Crystal	Symmetry	Functional	Remark	Net moment [μB per atom]	lab value
niobium triselenide	P2_1/m	vdW-DF2	-	0.00	-
Cs2AgF4	Cmce	revPBE+D3	-	0.14	saturation moment per atom = 0.1286 μB (saturation magnetization)
BaEu2ZnO5	Pnma	PBE0	in its own antiferromagnetic order	0.00	-
CuCd(SeO3)2	P21/c	r2SCAN+rVV10	in its own antiferromagnetic order	0.00	-
312 MAX phase C2GeTi3	-	SCAN	-	0.00	-
spinel zinc thiochromite	-	rVV10	in its own antiferromagnetic order	0.00	saturation moment per atom = 0.8571 μB (single crystal, in a saturating field, 1.5 K, pulsed-field magnetisation)
δ-molybdenum mononitride	P6_3mc	PBE+U	in its own antiferromagnetic order	0.00	-
CaCu5-type lanthanum pentanickel	-	HSE06+D3	-	0.26	-
CeIn5Rh	P4/mmm	r2SCAN+D4	in its own antiferromagnetic order	0.00	-
PbSe2Ta	P-6m2	r2SCAN+D4	-	0.00	-
cubic Laves phase Co2Sc	-	r2SCAN+D4	-	0.69	-
orthorhombic copper germanate	-	revPBE+D3	in its own antiferromagnetic order	0.00	-
Al2Fe3O12Si3 garnet	-	MS2	in its own antiferromagnetic order	0.00	-
dimolybdenum nitride	I4_1/amd	LAK	-	0.00	-
spinel cobalt chromite	-	GGA-PBEsol	-	0.00	saturation moment per atom = 0.0257 μB (spinel)
spinel cadmium ferrite	Fd-3m	BEEF-vdW	in its own antiferromagnetic order	0.00	-
F6GdK3	P2_1/c	r²SCAN	-	0.70	-
filled skutterudite LaP12Ru4	-	HSE	-	0.00	-
pyrite-type manganese ditelluride	-	AM05	in its own antiferromagnetic order	0.00	-
barringerite (diiron phosphide)	-	HSE	in its own antiferromagnetic order	0.00	saturation moment per atom = 0.9567 μB (hexagonal Fe2P type, magnetisation)
rock-salt EuS	Fm-3m	r2SCAN+rVV10	-	3.50	saturation moment per atom = 3.44 μB (NaCl type, 0 K)
NiSO4·H2O	C2/c	r2SCANh	in its own antiferromagnetic order	0.00	-
hcp erbium	-	GGA-PBE	4f moments left out	0.00	saturation moment per atom = 8.8 μB (hcp, in strong magnetic field)
EuP2Zn2	P-3m1	PBE+D3	-	1.40	saturation moment per atom = 1.4 μB (trigonal anti-La2O3 (CaAl2Si2) type, single crystal, in a saturating field, magnetisation versus field)